Crystal & Space group & Case & Theory & Remark & Volume [Å³ per atom] & measured \\
\hline
ZrSn2PtSe8 & P2/m & at 2 GPa & BEEF-vdW & - & 25 & - \\
La2AgAuIn4 & Amm2 & - & r2SCAN meta-GGA & - & 25 & - \\
SnIrBaO$_{6}$ & P312 & - & r2SCAN meta-GGA & - & 16 & - \\
AlIn$_{5}$Sb$_{3}$As$_{3}$ & P3m1 & - & DFT-LDA & - & 29 & - \\
GaW$_{3}$C$_{2}$ & P6$_{3}$/mmc & under 16 GPa pressure & DFT (PBEsol) & - & 12 & - \\
ReNb$_{8}$ & I4/mmm & under 8 GPa pressure & PET-OMat-S (machine-learned potential) & - & 17 & - \\
Se (selenium) & C222$_{1}$ & uniaxially strained by -2% along [010] & DFT-LDA & doubtful: it relaxed to a cell whose proportions differ from the given one's by over 8% & 25 & unstrained Se (P21/c): volume 29.81 Å³/atom (299 K, diffraction) \\
Ca$_{7}$As$_{3}$O$_{2}$ & I4/mmm & - & MS-PBEl & - & 23 & - \\
Mo3Te4 & R-3 & -1.6% biaxial strain in the (11-20) plane & PET-MAD-S 1.6 (machine-learned potential) & - & 26 & unstrained Mo3Te4 (R-3): volume 24.94 Å³/atom (293 K, diffraction) \\
TiTaNiAl5 & P4/mmm & - & HSE06 hybrid DFT & doubtful & 15 & - \\
Zr3PtGa5 & P-62m & - & MACE-MPA-0 (machine-learned potential) & - & 18 & - \\
Sc2Zr3Co2 & C2/m & at 1.5 GPa & DFT (PBEsol) & - & 19 & - \\
YNaK$_{2}$Cl$_{6}$ & R$\bar{3}$ & ε$_{biax}$ = -3% in the (0001) plane & HSE06 hybrid DFT & - & 29 & - \\
PtPdTa$_{6}$ & Pm$\bar{3}$ & uniaxially strained by -1.6% along [111] & r2SCAN meta-GGA & - & 17 & - \\
ScNbRuIn & P4mm & - & DFT (PBEsol) & - & 18 & - \\
AlMo8 & I4/mmm & - & PET-OMat-S (machine-learned potential) & - & 16 & - \\